Formula & Space group & System & observed & Functional & Remark & Result \\
\hline
Sc2InSe & P63/mmc & - & - & r2SCAN & - & compression modulus 74 GPa \\
Sr3Ir2O9 & No. 167 & neutral Vac_O defect & - & r2SCAN & - & ΔM_tot per vacancy 0.00 μB \\
monoclinic HfO2 & No. 14 & - & HfO2 (monoclinic, P21/c): refractive index 1.89 (film, at 630 nm, sputtered 180 min, 780 nm thick, spectrophotometry) & HSE06, of the electrons alone, at long wavelengths & - & birefringence 0.074; optical refractive index 2.063 \\
ordered MgSe0.75S0.25 & No. 160 & - & - & HSE06 & - & magnetization M 0.00 μB per atom \\
GeIrO4 & Cmmm & - & - & r2SCAN & - & rigidity modulus 116 GPa; tensile modulus 303 GPa \\
Ti5MoN6 & No. 12 & - & - & r2SCAN & - & elongation of the Wulff shape 1; particle flatness (Wulff model) 1.011; ⟨γ⟩_Wulff 1.39 J/m2; formation energy at a particle size of 5 nm -1.553 eV per atom; sphericity Ψ of the equilibrium particle shape 0.81 \\
CsB3O5 & No. 19 & - & - & r2SCAN & - & rigidity modulus 13 GPa; tensile modulus 34 GPa \\
Al8As7N & No. 216 & - & - & r2SCAN+rVV10 & - & mass density 3.77 g/cc; E_hull (compound itself excluded from the hull) 163 meV/atom; E_coh 4.09 eV per atom \\
NaSrSnNbO6 & No. 216 & - & - & r2SCAN+rVV10 & - & compression modulus 184 GPa \\
Ca2Si5N8 & No. 9 & - & - & r2SCAN+rVV10 & - & V/N 11.9 Å^3/atom \\
Sb4Se2S & No. 166 & - & - & r2SCAN+D4 & - & V/N 28.1 Å^3/atom \\
CrZr3S8 & No. 166 & - & - & r2SCAN+rVV10 & the magnetic order is undecided & magnetization M 0.20 μB per atom \\
Nb2Sn & I4/mmm & (110) surface & - & r2SCAN & - & E_vac − EF 4.44 eV \\
LaZnPb & P63/mmc & (0001) surface & - & r2SCAN & - & E_vac − EF 1.95 eV \\
AlGeO3 & No. 162 & compare: mixture & - & LDA & - & V0 (LDA) 11.40 Å^3/atom; formation energy in the local density approximation -2.585 eV per atom \\
Zr2Zn3Al & No. 166 & - & - & r2SCAN & - & formation energy from the elements -0.45 eV per atom \\
ordered Mg0.25Zn0.75Se & No. 215 & - & - & r2SCAN+rVV10 & - & mass density 4.77 g/cc; E_hull (compound itself excluded from the hull) 18 meV/atom; E_coh 3.17 eV per atom \\
ZnAlAsS & No. 160 & (11-20) surface & - & HSE06, as a correction to r2SCAN+rVV10 & - & HSE06 depth of the valence band maximum below the vacuum level 5.82 eV; depth of the HSE06 conduction band edge below the vacuum level at the most stable surface 3.48 eV \\
MgZrN2 & I41/amd & - & - & HSE06 & - & HSE06 bulk modulus 202 GPa; HSE06 shear modulus G 145 GPa; HSE06 Young's modulus 351 GPa \\
LaNiSn2 & No. 63 & - & - & r2SCAN & - & rigidity modulus 39 GPa; tensile modulus 102 GPa \\
Ti4TaN4 & No. 87 & - & - & PBEsol & - & compression modulus 272 GPa \\
kesterite Ag2ZnGeS4 & No. 82 & - & Ag2ZnGeS4 (tetragonal): density 4.6799 g/cm³ (calculated from X-ray cell) & r2SCAN & - & mass density 4.66 g/cc; E_hull (compound itself excluded from the hull) -19 meV/atom; E_coh 3.33 eV per atom \\
LaNb8O14 & No. 55 & - & - & r2SCAN & - & magnetization M 0.00 μB per atom \\
BaPt3Ag2 & No. 191 & face: (0 0 1) & - & r2SCAN & - & area fraction of {0001} facets in the Wulff shape 7.3 % \\
BaAl2O4 & P6322 & - & BaAl2O4 (P63): optical gap 6.5 eV (roughly, at 10 K, by ultraviolet excitation spectroscopy, on a powder) & r2SCAN & - & computed Eg 4.54 eV \\
Zr36Al & No. 164 & treated as non-magnetic & - & r2SCAN & - & formation energy from the elements 0.06 eV per atom \\
CaCu2O4 & No. 88 & - & - & the study of doping limits (r2SCAN, against HSE06's band edges) & - & E_CBM − E_pin for n-type doping -1.55 eV; p-type doping limit above the VBM 0.57 eV \\
Mn3CoSi & No. 198 & - & - & r2SCAN & - & rigidity modulus 87 GPa; tensile modulus 214 GPa \\
NaPb2Se3 & Immm & (105) surface & - & r2SCAN+rVV10 & - & specific surface energy 0.40 J/m2 \\
Pt17SiO36 & No. 164 & - & - & HSE06 & - & computed Eg 2.77 eV \\
Na2NiTiO4 & P2/m & - & - & r2SCAN+U & - & maximum magnetic moment on an individual atom 1.68 μB; Js 0.00 T; magnetic energy difference ΔE = E_other − EFM (lowest-energy other order) -4 meV per magnetic atom \\
ScGe3 & No. 63 & (131) surface & - & r2SCAN+rVV10 & - & specific surface energy 1.17 J/m2 \\